Calculated properties

r²SCAN run on Lu2O7Pb4 (Ima2, no. 46), ISPIN = 1 finished: volume per atom = 18.4 Å^3/atom
r²SCAN run on wadsleyite (magnesium orthosilicate) (Imma, no. 74) finished: volume per atom = 9.6 Å^3/atom [observed: volume 9.61 Å³/atom (diffraction)]
r²SCAN run on Tm8CAs6 (Fm-3m), (100) surface finished: surface formation energy = 0.79 J m⁻²
HSE run on Li2S2Sn (P-3m1, no. 164) finished: calculated smallest direct gap = 1.96 eV, calculated band gap including spin-orbit coupling = 1.92 eV
HSE run on Ba6O11PtTi2 (Immm, no. 71) finished: calculated band gap including spin-orbit coupling = 2.85 eV
r²SCAN+rVV10, from the Fermi surface run on C2OsSc2 (Pnma, no. 62) finished: direction-averaged plasma frequency = 2.65 eV
r²SCAN+U run on CrGd2O7Ta (Imma, no. 74) finished: compression modulus = 193 GPa
phonons alone in r²SCAN, at 300 K run on Cu2Ga3Pr (P6/mmm, no. 191) finished: electron MFP at 300 K from r²SCAN = 9.6 nm
HSE run on Al2As4HgSi (I-42m, no. 121) finished: magnetic moment = 0.00 μB/atom
r²SCAN run on CRe8W (Pmn21, no. 31) finished: modulus of rigidity (G) = 179 GPa, E = 465 GPa
r²SCAN run on AlO4Sc2 (Fd-3m, no. 227) finished: polarization contrast in reflectance at 633 nm = 0 points, imaginary part of the interband dielectric function averaged over 800–2500 nm = 8.3, mean absorption cross section per unit volume of a small sphere in water at wavelengths from 700 to 1350 nm = 29.1 μm² per μm³, mean absorption cross section per unit volume of a small sphere in water at wavelengths from 400 to 700 nm = 7.7 μm² per μm³
HSE run on lanthanum iodide (R-3c, no. 167) finished: calculated smallest direct gap = 3.96 eV